Simulation summary

Task: estimate the r²SCAN result for MnGa2Sn6 (P-62m) (remark: not the ground state).
Answer: total magnetic moment per atom 0.36 μB/atom

Q: What does N12 give for EuNiGe3 (I4mm)?
A: The total magnetic moment per atom is 1.36 μB/atom.
Experiment gives it a saturation moment per atom of 1.4 μB (BaNiSn3-type tetragonal, single crystal, in a saturating field, 1.8 K, single-crystal magnetisation).

Task: estimate the r2SCAN+SOC result for cubic perovskite FeSrO3 (Pm-3m).
Answer: total magnetic moment per atom 0.78 μB/atom
In the lab, it shows a saturation moment per atom of 0.7 μB (in a saturating field, 4 K, pulsed-field magnetization along [111]).

Task: estimate the BLYP result for Co3Si (Fm-3m).
Answer: total magnetic moment per atom 0.93 μB/atom

Q: What does PBEsol give for Cu3Au-type InNi3?
A: The total magnetic moment per atom is 0.17 μB/atom.

Task: estimate the mTASK result for Cu2CoCaO4 (P4/mmm).
Answer: total magnetic moment per atom 0.39 μB/atom

Q: What does SOGGA11 give for SnFe5 (P-3m1)?
A: The total magnetic moment per atom is 1.94 μB/atom.

Task: estimate the AM05 result for MnIrMg4 (I422).
Answer: total magnetic moment per atom 0.68 μB/atom

Task: estimate the HSE06 result for FeCs2F5 (P4/mmm).
Answer: total magnetic moment per atom 0.00 μB/atom

Q: What does r²SCAN give for Cu5Co (P2/m)?
A: The total magnetic moment per atom is 0.31 μB/atom.

Task: estimate the SOGGA result for Ir5Cr (Cmmm).
Answer: total magnetic moment per atom 0.13 μB/atom

Q: What does LDA give for In2Cu2Co (P3m1) (under 16 GPa pressure)?
A: The total magnetic moment per atom is 0.00 μB/atom.

Task: estimate the TASK result for MnCaCl6 (C2).
Answer: total magnetic moment per atom 0.38 μB/atom

Q: What does r²SCAN give for Pt5Fe (Cmmm)?
A: The total magnetic moment per atom is 0.86 μB/atom.

Q: What does HSE06 give for AlNi2AgO4 (I-42m) ((110) biaxial strain, ε = +2.4%)?
A: The total magnetic moment per atom is 0.50 μB/atom.

Q: What does r2SCAN+rVV10 give for FeLa2KO6 (R-3)?
A: The total magnetic moment per atom is 0.30 μB/atom.

Q: What does r²SCAN give for CuCo3Mo2 (R-3m)?
A: The total magnetic moment per atom is 1.13 μB/atom.

Q: What does HSE12 give for MoCuO4-III ((010) in-plane biaxial strain of -4.5%, no out-of-plane cell relaxation) (remark: not the ground state)?
A: The total magnetic moment per atom is 0.17 μB/atom.

Task: estimate the PBEsol result for Fe3GaAl2 (P4/mmm) (-1.2% biaxial strain in the (001) plane).
Answer: total magnetic moment per atom 0.34 μB/atom

Q: What does HSE06 give for AuNiMg2 (Fm-3m) (lattice fixed to that of Mg2NiCu)?
A: The total magnetic moment per atom is 0.00 μB/atom.

Q: What does AM05 give for Pt8CuMn (P4/m) (remark: not the ground state)?
A: The total magnetic moment per atom is 0.43 μB/atom.

Task: estimate the optB88-vdW result for PbMnO3 (R-3).
Answer: total magnetic moment per atom 0.00 μB/atom

Q: What does PBEsol+SOC give for Al2Ni3Co (P2/m)?
A: The total magnetic moment per atom is 0.28 μB/atom.

Q: What does LDA give for Al3RuMn2 (P4/mmm)?
A: The total magnetic moment per atom is 0.66 μB/atom.